DFT (PBEsol) run on AgBaHfLiS4 (P-42c) finished: electron effective mass = 0.71 m_e
r2SCAN meta-GGA run on BN2Sc (C2/m) finished: volume = 9.3 Å³/atom
HSE06 hybrid DFT run on BiGeSbTe4 (Cm), -2.4% (100) biaxial strain finished: computed band gap = 0.36 eV [measured: unstrained BiGeSbTe4 (trigonal, R-3m): band gap 0.2 eV]
r2SCAN meta-GGA run on K4CuAgSbBi (Cm), +1.5% uniaxial strain along [001] finished: longest distance from Ag to its first shell of neighbours = 3.378 Å, mean transverse strain = -0.409 %
rev-vdW-DF2 run on Nb2S2Se8Ti3 (P3m1) finished: density of states within about 0.4 eV of the Fermi level = 0.442 states/eV per atom
PET-OMat-S (machine-learned potential) run on C49 titanium disilicide finished: volume = 14.4 Å³/atom [measured: TiSi2 (Fddd): volume 14.14 Å³/atom (diffraction)]
PET-OMAD-S+D3(BJ) (machine-learned potential) run on C22F14 (C2/m), at 4 GPa finished: lowest optical phonon at the zone centre (negative if imaginary) = 34.43 cm⁻¹
DFT-LDA run on Co5Mo (Cmmm) finished: magnetic moment = 0.48 μB/atom
rVV10 run on Hf4S5Se2Te (Cm) finished: shear modulus (Hill average) = 21.96 GPa, Young's modulus (Hill average) = 54.29 GPa, Poisson's ratio (Hill average) = 0.236, hole mass (harmonic mean over directions) = 0.332 m_e
r2SCAN meta-GGA run on Li2BeSnSe4 (I-4), at 1.5 GPa finished: hole mass (harmonic mean over directions) = 0.542 m_e
DFT (PBEsol) run on Sr3HfTiO7 (I4mm), +1.5% biaxial strain in the (110) plane finished: volume = 14.0 Å³/atom
HSE06 hybrid DFT run on Si8W (I4/mmm) finished: volume = 13.8 Å³/atom
PET-OMat-S (machine-learned potential) run on ScAuSnS3 (Cmcm) finished: formation energy = -0.95 eV/atom
r2SCAN meta-GGA run on C3Y2Zr (P-3m1), fixed Y2ZrN3 cell finished: mean distance to the nearest neighbour = 2.358 Å, mean distance from the C site to its 6 nearest neighbours = 2.390 Å
HSE06 hybrid DFT run on FeO6Sr2Zn (Fm-3m), external pressure of 9 GPa finished: computed band gap = 0.00 eV
r2SCAN meta-GGA run on Ba2Ga3Al4Ge (P-4m2), +4.5% biaxial strain in the (001) plane, other dimensions held finished: density of states within about 0.2 eV of the Fermi level = 0.263 states/eV per atom, energy relative to the unstrained cell = 34.24 meV/atom, mean in-plane stress, positive in tension = 4.740 GPa